DFT results

Compound & Symmetry & Functional & Result & experiment \\
\hline
Eu3Gd(PO4)4 & Cm & r2SCAN shifted to the HSE06 gap & refractive index along the b axis at 589 nm 1.79; index of refraction at 589 nm for light polarized 41° from the c-axis 1.80; refractive index for 589 nm light polarised at an angle of 49° to the a-axis 1.91 & - \\
Sr2Si5N8 & Pmn21 & DFT-r2SCAN & modulus of rigidity (G) 97.4 GPa; E-modulus 245 GPa; Poisson's ratio ν 0.26; density ρ 3.90 g/cm^3; bulk modulus under hydrostatic loading 169 GPa; universal anisotropy factor AU 0.45 & - \\
Na2UTiSe4 & P2/m & DFT-r2SCAN & effective mass of electrons 1.70 m₀ & - \\
Ti4Mn3Ru & Pmmm & DFT-r2SCAN & unscreened plasma energy of the conduction electrons 4.35 eV; lowest principal unscreened plasma frequency 3.50 eV; lowest plasmon frequency 10.04 eV; opaque-surface solar absorptance α_sol 43 %; luminous transmittance of a 10 nm thick film 22 %; hyperbolic bandwidth 0.00 eV & - \\
LaMg2Au4Al & R-3m & DFT-r2SCAN & Mg quadrupolar coupling magnitude 3.43 MHz; max. NQR freq. (Mg) 1.03 MHz; EFG Vzz (Al) 0.55 ×10²¹ V/m²; ηQ(Al) 0.00; Al quadrupolar coupling magnitude 1.96 MHz; max. NQR freq. (Al) 0.589 MHz & - \\
Lu5Sn3 & P63/mcm & DFT-r2SCAN & partial DOS of Lu 5d states at EF per eV and Lu atom 0.69; partial DOS of Lu 4f states at EF per eV and Lu atom 0.001; partial DOS of Sn 5s states at EF per eV and Sn atom 0.009; partial DOS of Sn 5p states at EF per eV and Sn atom 0.084 & - \\
Rb2InTiI6 & P-1 & r2SCAN+U+rVV10 & Rb 4p PDOS per atom integrated over occupied states 6.0; DOS-weighted average of E − E_VBM over occupied Rb 4p states -10.92 eV; In 5s PDOS per atom integrated over occupied states 1.9; DOS-weighted average of E − E_VBM over occupied In 5s states -2.87 eV; In 5p PDOS per atom integrated over occupied states 1.1; Ti 3d PDOS per atom integrated over occupied states 2.5 & - \\
IrF5 & C2/c & r2SCAN+rVV10 & me*[001] 9.8 m₀ & - \\
Nb2Co & I4/mcm & DFT-r2SCAN & density of states at the Fermi energy 0.83 per eV per atom & - \\
Rb2NbI6 & C2/m & r2SCAN+rVV10 & magnetic moment per atom 0.0 Bohr magnetons per atom & - \\
Ni6Ir2Si & C2/m & DFT-r2SCAN & mean Bader effective charge QB of Ni 0.10 e; mean Bader effective charge QB of Ir -0.84 e; mean Bader effective charge QB of Si 1.10 e & - \\
Cs3AuH4 & Imm2 & r2SCAN+rVV10 & electron mass parallel to the b-axis 0.36 m₀; electron mass parallel to the a-axis 0.81 m₀; me*[001] 2.3 m₀ & - \\
YCo4 & I4/mmm & DFT-r2SCAN & Y 4d PDOS per atom integrated over occupied states 2.3; occupied Y 4d band center relative to the Fermi level -2.64 eV; Co 3d PDOS per atom integrated over occupied states 7.7; occupied Co 3d band center relative to the Fermi level -2.91 eV & - \\
Y4MgS7 & Cm & DFT-r2SCAN & Pugh's ductility index (B/G) 2.00; P-wave velocity VP 5.83 km s⁻¹; transverse elastic wave velocity vt 3.19 km s⁻¹; mean acoustic wave velocity 3.56 km s⁻¹; Debye temperature 378 K; minimum lattice thermal conductivity κ_min 0.86 W/(m K) & - \\
TiTa3(PO4)6 & P1 & r2SCAN+U & bulk modulus B 73 GPa & - \\
YSc5Ag4 & P4/mmm & DFT-r2SCAN & CIELAB lightness L* 73; CIELAB a* (+ red, − green) 4; colour coordinate b* 4; CIE 1976 a,b chroma 6 & - \\
Mg3MnAu4 & P4/mmm & DFT-r2SCAN & CIELAB lightness L* 92; CIELAB a* (+ red, − green) 0.00; colour coordinate b* 4; CIE 1976 a,b chroma 4 & - \\
BaHf2F10 & C2/c & DFT-r2SCAN & Pugh's ductility index (B/G) 2.38; P-wave velocity VP 3.35 km s⁻¹; transverse elastic wave velocity vt 1.74 km s⁻¹; mean acoustic wave velocity 1.95 km s⁻¹; Debye temperature 234 K; minimum lattice thermal conductivity κ_min 0.62 W/(m K) & - \\
La5NiAg2 & Pbam & DFT-r2SCAN & Ag 4d PDOS per atom integrated over occupied states 9.7; occupied Ag 4d band center relative to the Fermi level -5.18 eV & - \\
CaCoRhB2 & I-4m2 & DFT-r2SCAN & mean Bader effective charge QB of Ca 1.44 e; mean Bader effective charge QB of Co -0.06 e; mean Bader effective charge QB of Rh -0.67 e; mean Bader effective charge QB of B -0.35 e & - \\
Cs2PbMgI6 & Fm-3m & r2SCAN+rVV10 & ΔE_hull 49 meV/atom; atomisation energy per atom 2.81 eV atom⁻¹; density ρ 4.75 g/cm^3; spin-orbit-corrected formation energy per atom -1.251 eV atom⁻¹ & - \\
C4H8Br2CdN8 & P21/c & r2SCAN+rVV10 shifted to the HSE06 gap & absorption threshold for vertical transitions at α = 1 μm⁻¹ 5.19 eV; calculated E_onset − Eg 0.45 eV; absorption threshold for vertical transitions at α = 10 μm⁻¹ 5.41 eV; direct absorption coefficient at 589 nm 0.00 per μm; η_max of an ideal 0.5 μm thick solar cell (direct transitions only) 0.0 % & - \\
YTi(PO4)2 & C2 & r2SCAN+U & modulus of rigidity (G) 50.3 GPa; E-modulus 124 GPa; Poisson's ratio ν 0.23; density ρ 3.76 g/cm^3; bulk modulus under hydrostatic loading 66.6 GPa; universal anisotropy factor AU 1.7 & - \\
NaCeTi2O6 & Pmn21 & r2SCAN+U & mean Bader effective charge QB of Na 0.89 e; mean Bader effective charge QB of Ce 2.17 e; mean Bader effective charge QB of Ti 2.38 e; mean Bader effective charge QB of O -1.30 e & - \\
K2Ca(SeO3)2 & R-3m & r2SCAN shifted to the HSE06 gap & refractive index at 589 nm (E ⊥ c) 1.80; refractive index nc at 589 nm 1.64 & - \\
Rb2VF4 & I4/mmm & DFT-HSE06 & calculated minimum direct band gap 3.34 eV & - \\
Mn3PaO6 & P1 & r2SCAN+U & O 2p PDOS per atom integrated over occupied states 4.9; DOS-weighted average of E − E_VBM over occupied O 2p states -3.50 eV & - \\
Cs8CmO6 & P-1 & r2SCAN+rVV10 & Cs 5p PDOS per atom integrated over occupied states 5.9; DOS-weighted average of E − E_VBM over occupied Cs 5p states -9.09 eV; number of electrons in occupied 6d states per curium atom 1.5; centre of the filled Cm 6d band with respect to the valence band maximum -2.09 eV; number of electrons in occupied 5f states per curium atom 6.9; centre of the filled Cm 5f band with respect to the valence band maximum -1.63 eV & - \\
LaPdGa3 & I4mm & DFT-r2SCAN & La 5d PDOS per atom integrated over occupied states 2.1; occupied La 5d band center relative to the Fermi level -2.28 eV; La 4f PDOS per atom integrated over occupied states 0.2; occupied La 4f band center relative to the Fermi level -1.57 eV; Pd 4d PDOS per atom integrated over occupied states 9.2; occupied Pd 4d band center relative to the Fermi level -3.49 eV & - \\
LaMg6In6 & Immm & DFT-r2SCAN & mean Bader effective charge QB of La 1.35 e; mean Bader effective charge QB of Mg 1.41 e; mean Bader effective charge QB of In -1.63 e & - \\
Pu2Ni17 & P63/mmc & DFT-r2SCAN & Js 0.057 T; spin polarization at the Fermi level 75 % & - \\
C2H12N2O7P2 & P-1 & r2SCAN+rVV10 & atomic volume 9 Å3/atom & volume = 8.93 Å³/atom (diffraction) \\